DFT results

According to r2SCAN, Hg3STe2 (C2) has a computed widest band gap in the vicinity of the Fermi level of 1.038 eV and a computed HOMO-LUMO gap of 1.038 eV.

According to PBEsol, a neutral Mg interstitial in BaMg6Zn4 (P-6m2) (33-atom cell, from the pure elements) has an energy of formation of 1.63 eV.

At the HSE06 level, the (110) facet of SnAg2Te3 (Cmc2_1) (6.7 Å thick) shows a computed direct band gap of 1.789 eV.

According to r2SCAN+SOC, the (100) facet of BiLaTe (Pnma) (12.0 Å thick) has an electron work function of 4.37 eV.

At the HSE06 level, AlTaZrC (Imm2) shows a density of states within about 0.4 eV of the Fermi energy of 0.263 states/eV per atom.

At the HSE06 level, the (100) surface of Hf2Si (I4/mcm) (13.0 Å film) shows a density of states within about 0.2 eV of the Fermi energy of 0.397 states/eV per atom.

At the PBEsol level, V2Ni9Ga (P4/mmm) shows a cell length a of 3.512 Å and a c-axis length of 10.54 Å.

At the HSE03 level, a neutral Ir monovacancy in Al3Rh2Ir (P4/mmm) (24 atoms/cell) shows a density of states within about 0.4 eV of the Fermi energy of 0.244 states/eV per atom.

According to PBEsol, I at the Te position (site 1 of 3) in Hg6SSe2Te3 (P1) (substituted fraction x = 1/9) has a ΔE_sub of -0.22 eV.

At the r2SCAN level, the (001) facet of Y5AsSb4 (I4/mmm) (15.1 Å thick) shows an E_surf of 0.60 J m⁻².

At the PBEsol level, a substitutional Hf atom in α-elemental tin (substituted fraction x = 1/32) shows a density of states within about 0.4 eV of the Fermi energy of 0.152 states/eV per atom.

At the r2SCAN level, the (001) facet of AlSiP3 (Pnma) (12.1 Å thick) shows an E_surf of 0.75 J m⁻².

At the optB88-vdW level, Hf3CaN4 (P6_3/mmc) shows a density of states within about 0.4 eV of the Fermi energy of 0.239 states/eV per atom.

At the r2SCAN level, the (100) facet of NiPt3La3 (Imm2) (6.0 Å thick) shows an electron work function of 3.47 eV.

According to vdW-DF-C09, neutral interstitial H in Ni4Pd3IrSi8 (Cm) (32-atom host supercell, chemical potentials taken from the elemental phases) (remark: doubtful: it includes the strain energy of another functional's geometry) has an energy of formation of 0.67 eV.

When undoped YTaO4 (C2/c) is measured, the band gap is 5.0 eV (transmittance). At the HSE06 level, Ca at the Ta position in M-yttrium orthotantalate (C2/c) (substituted fraction x = 1/4) shows a computed widest band gap in the vicinity of the Fermi level of 3.123 eV, a computed HOMO-LUMO gap of 0.323 eV, a cell spin magnetic moment of 3 Bohr magnetons and a largest single-site spin moment (m_max) of 0.718 Bohr magnetons.